Benchmark for K2Cr2O7 (P-1)

Density: experiment: 2.66 g/cm³ (lopezite, synthetic, calculated from cell, X-ray); 2.69 g/cm³ (277 K) | calculated: r²SCAN 2.71 g/cm³
Volume: experiment: 16.42 Å³/atom (diffraction); 16.49 Å³/atom (296 K, diffraction); 16.50 Å³/atom (296 K, diffraction) | calculated: r²SCAN 16.37 Å³/atom
Formation energy: experiment: -2061.5 kJ/mol, or -1.9424 eV/atom (formation enthalpy, 298.15 K) | calculated: r²SCAN -2.03 eV/atom